r²SCAN+rVV10 gives BeTe (F-43m) a density of 5.06 g/cm³, an energy above competing phases of -461 meV/atom and a cohesive energy of 3.66 eV/atom. In experiments on BeTe (F-43m), the density is 5.09 g/cm³ (zincblende, calculated density) and the cohesive energy is 661 kJ/mol, or 3.43 eV per atom (heats of formation). hybrid DFT (HSE06) predicts that HfSnO<sub>3</sub> (Pbam, no. 55) has a net magnetic moment of 0.00 μB per atom. the study of doping limits (r²SCAN, against HSE06's band edges) gives Lu<sub>2</sub>MgSe<sub>4</sub> (Fd-3m, no. 227) a n-type doping limit below the conduction-band bottom of -0.73 eV and a p-type doping limit above the valence-band top of 0.02 eV. DFT (r2SCAN) gives perovskite CaTcO<sub>3</sub> a volume of 11.6 Å³ per atom. In the lab, it shows a volume of 11.56 Å³/atom (293 K, diffraction). r²SCAN+rVV10 gives the (100) surface of Ta3Al (Pm-3n) a surface energy of 2.75 J/m². hybrid DFT (HSE06) predicts that CuAl2AsSe2 (I-4m2) has a theoretical band gap of 1.83 eV. hybrid DFT (HSE06) gives LiNdO<sub>2</sub> (P2<sub>1</sub>/c, no. 14) (remark: 4f levels left out) a theoretical band gap of 5.07 eV. DFT (r2SCAN) gives Zr4Ta2C5 (C2/m) a density of 8.83 g/cm³, an energy above competing phases of -1 meV/atom, a cohesive energy of 7.90 eV/atom and a states at Fermi level of 0.25 per eV per atom. DFT (r2SCAN) gives the Ba<sub>2</sub>CuZn(0001) surface (P6<sub>3</sub>/mmc, no. 194) an adsorption energy of whole NH3 in r2SCAN of -0.49 eV. DFT (r2SCAN) predicts that post-perovskite CaSnO<sub>3</sub> has an electronic permittivity by r2SCAN of 3.92. DFT (r2SCAN) predicts that the HoNiAl(11-21) surface (P-62m, no. 189) has an adsorption energy of H by r2SCAN of -0.79 eV, an adsorption energy of CH3 by r2SCAN of -0.04 eV and an adsorption energy of H less that of CH3 by r2SCAN of -0.75 eV. DFT (r2SCAN) gives ordered W<sub>0.8</sub>Mo<sub>0.2</sub> (R-3m, no. 166) a formation energy of 0.00 eV per atom. band alignment in G0W0 (on r²SCAN's bands) gives the SnSe<sub>2</sub>(101) surface (I-42d, no. 122) (remark: about 0.6 eV more on a face of like energy) an ionisation energy by G0W0 of 6.42 eV and an electron affinity by G0W0 at the most stable face of 4.17 eV. When SnSe2 (P-3m1) is measured, the electron affinity is 5.18 eV (n-type). DFT (r2SCAN) gives a neutral O vacancy in FeB2O4 (C2/c) a change of the net moment by a vacancy of 0.00 μB. hybrid DFT (HSE06) predicts that Ag3BiCl6 (R-3) has a theoretical least direct gap of 3.89 eV. r²SCAN0 predicts that orthorhombic YF<sub>3</sub> has a net magnetic moment of 0.00 μB per atom. DFT (r2SCAN) gives PrSbO4 (P21/c) a shear modulus of 41 GPa and a Young's modulus of 113 GPa. DFT (r2SCAN) gives the Ni<sub>5</sub>Rh<sub>4</sub>(301) surface (I4/mmm, no. 139) a surface energy of 2.01 J/m². r²SCAN+rVV10 predicts that K<sub>2</sub>AgBiCl<sub>6</sub> (Fm-3m, no. 225) has a formation energy of -1.52 eV per atom. hybrid DFT (HSE06) gives BeCdSn<sub>2</sub>P<sub>4</sub> (I-4, no. 82) a formation energy of -0.20 eV per atom. DFT (r2SCAN) gives ordered Ta<sub>0.75</sub>Nb<sub>0.25</sub>C (Cmmm, no. 65) an elongation of the equilibrium shape of 1, a flatness of the equilibrium shape of 1.038, a mean surface energy of the equilibrium shape of 1.65 J/m², a formation energy of a 5 nm particle of -0.507 eV per atom and a sphericity of the equilibrium shape of 0.81. DFT (r2SCAN) predicts that Ca6AuIn2 (P42/mnm) has a volume of 31.1 Å³ per atom. r²SCAN+U predicts that Fe<sub>19</sub>Si<sub>12</sub>O<sub>48</sub> (P-1, no. 2) has a density of 4.13 g/cm³ and an energy above competing phases of 41 meV/atom. HSE06 with spin-orbit coupling where it matters, at 300 K predicts that SrTa<sub>2</sub>O<sub>6</sub> (Pnma, no. 62) has a density-of-states mass of the electrons in HSE06 of 1.44 mₑ. r²SCAN+rVV10 gives breithauptite (NiSb) (P6<sub>3</sub>/mmc, no. 194) a formation energy of -0.27 eV per atom. Experimentally, it has a formation enthalpy of -66.2 kJ/mol (NiAs type, 298 K). r²SCAN+rVV10 predicts that BiInO3 (R3c) has a volume of 14.2 Å³ per atom. In experiments on BiInO3 (Pna21), the volume is 13.99 Å³/atom (diffraction). r²SCAN+rVV10 gives MnSn<sub>2</sub>Te<sub>4</sub> (R-3m, no. 166) a density of 6.38 g/cm³, an energy above competing phases of -1 meV/atom, a cohesive energy of 3.25 eV/atom and a states at Fermi level of 0.31 per eV per atom. DFT (r2SCAN) predicts that Sr4Ca11VO16 (I4/mmm) has a shear modulus of 75 GPa and a Young's modulus of 184 GPa. DFT (r2SCAN) gives CaLaNi (Cmcm, no. 63) a formation energy of -0.17 eV per atom. DFT (r2SCAN) predicts that FeB<sub>2</sub> (Pnma, no. 62) has a bulk modulus of 327 GPa. DFT (r2SCAN) predicts that SmRh<sub>3</sub>Si<sub>2</sub> (P6/mmm, no. 191) has a bulk modulus of 188 GPa. G0W0 with spin-orbit coupling predicts that LaSbO4 (P21/c) has a theoretical band gap of 5.61 eV.